{"compound": "HfTiCu", "space_group": "No. 123", "method": "HSE", "N(E) within ~0.4 eV of E_F [states/eV per atom]": 0.424}
{"compound": "YZrSb", "space_group": "No. 139", "method": "HSE03", "N(E) within ~0.4 eV of E_F [states/eV per atom]": 0.852}
{"compound": "Ni8Sn2Sb", "space_group": "Immm", "method": "BEEF-vdW", "N(E) within ~0.4 eV of E_F [states/eV per atom]": 0.770}
{"compound": "Ti8PdNi3", "space_group": "No. 123", "system": "neutral Ni-site vacancy (site 2 of 2), 48-atom supercell", "method": "BEEF-vdW", "N(E) within ~0.4 eV of E_F [states/eV per atom]": 0.890}
{"compound": "UV2O6", "space_group": "No. 162", "method": "GGA-PBEsol", "remark": "doubtful", "N(E) within ~0.4 eV of E_F [states/eV per atom]": 0.746, "spin polarisation near the Fermi level [%]": 86.14}
{"compound": "yttrium nickelate (YNiO3)", "space_group": "No. 62", "method": "HSE", "N(E) within ~0.4 eV of E_F [states/eV per atom]": 0.087, "spin polarisation near the Fermi level [%]": 100, "largest atomic spin magnetic moment [μB]": 1.163, "measured": "YNiO3 (monoclinic distorted perovskite, insulating state, P21/c): ordered moment 1.4 μB (powder, for Ni)"}
{"compound": "CaRh3GaGe", "space_group": "P-6m2", "method": "GGA-PBEsol", "N(E) within ~0.4 eV of E_F [states/eV per atom]": 0.509}
{"compound": "Cs2TaCl6", "space_group": "No. 164", "method": "LDA", "N(E) within ~0.4 eV of E_F [states/eV per atom]": 0.715}